DFT results

crystal & space group & case & functional & remark & result & measured \\
\hline
Ca$_3$BAsO$_3$ & P6$_3$/mmc, No. 194 & - & SevenNet-l3i5 (machine-learned potential) & - & formation energy per atom -2.37 eV/atom & - \\
TiWCu & P4/nmm, No. 129 & +3.6% (110) biaxial strain & LAK & - & density of electronic states g(E) within roughly 0.2 eV on either side of the Fermi level 0.489 states/eV per atom & - \\
TiCu$_2$Ir & Fm$\bar{3}$m, No. 225 & - & DFT-PBEsol & - & formation energy per atom -0.15 eV/atom & - \\
Pt2ZnB (platinum zinc boride) & Imma, orthorhombic & - & MS-PBEl & - & density of electronic states g(E) within roughly 0.4 eV on either side of the Fermi level 0.253 states/eV per atom & - \\
Mo$_2$SiGe$_3$ & Cm, No. 8 & - & DFT (LDA) & doubtful: the average over energy may be far from the value at the Fermi level itself, and can even change the other way & density of electronic states g(E) within roughly 0.2 eV on either side of the Fermi level 0.185 states/eV per atom & - \\
pilsenite (Bi4Te3) & R-3m & - & DFT (r2SCAN) & without LO-TO splitting & highest optical phonon frequency at Γ 138 1/cm & Bi4Te3 (R-3m): highest zone-centre phonon 132.2 cm⁻¹ (film, 50 nm, Raman) \\
V$_6$Mo$_3$MnCr$_2$ & Cmmm, No. 65 & - & DFT (LDA) & - & density of electronic states g(E) within roughly 0.4 eV on either side of the Fermi level 0.787 states/eV per atom & - \\
Heusler AuAgZn$_2$ & - & - & DFT-PBEsol & - & formation energy per atom -0.17 eV/atom & - \\
TiRh$_2$ & Cmmm, No. 65 & -0.5% (001) biaxial strain & BLYP & - & density of electronic states g(E) within roughly 0.2 eV on either side of the Fermi level 0.753 states/eV per atom; elastic strain energy 0.605 meV atom⁻¹; mean in-plane stress σ$_∥$ (positive = tensile) -1.402 GPa & - \\
AlCu3 & Cmmm & on the lattice of NiCu3 & DFT (r2SCAN) & - & density of electronic states g(E) within roughly 0.2 eV on either side of the Fermi level 0.268 states/eV per atom; mean Fermi velocity ⟨v$_F$⟩ 9.091 10⁵ m/s; direction-averaged Drude plasma frequency 8.214 eV; ρ$_{0λ}$ averaged over transport directions 7.831 10⁻¹⁶ Ω m² & - \\
Rb2CaF4 & I4/mmm & - & r2SCAN+D3(BJ) & - & m$_e$* 0.53 m_0 & - \\
YNi$_3$Ag$_2$ & P6/mmm, No. 191 & - & MACE-MPA-0 (machine-learned potential) & - & c$_{44}$ 40.85 GPa; Poisson's ratio (Hill) 0.310; aggregate compressional wave velocity V$_P$ 4.891 km/s; polycrystalline transverse sound velocity 2.565 km/s; elastic Debye temperature θ$_D$ 335.8 K & - \\
BeHg$_2$Zn$_2$Se$_5$ & I$\bar{4}$m2, No. 119 & -1.2% uniaxial strain parallel to [100] & rev-vdW-DF2 & - & calculated electronic band gap 0.28 eV & - \\
PtAg$_3$ & Pm$\bar{3}$m, No. 221 & +1% (111) biaxial strain & hybrid DFT (HSE06) & - & calculated electronic band gap 0.00 eV & - \\
GaPSSe$_3$ & P1, No. 1 & - & DFT (r2SCAN) & - & volume 25.8 Å³/atom & - \\
W2RuIr & I4/mmm & - & hybrid DFT (HSE06) & - & density of electronic states g(E) within roughly 0.2 eV on either side of the Fermi level 0.560 states/eV per atom; mean Fermi velocity ⟨v$_F$⟩ 7.450 10⁵ m/s & - \\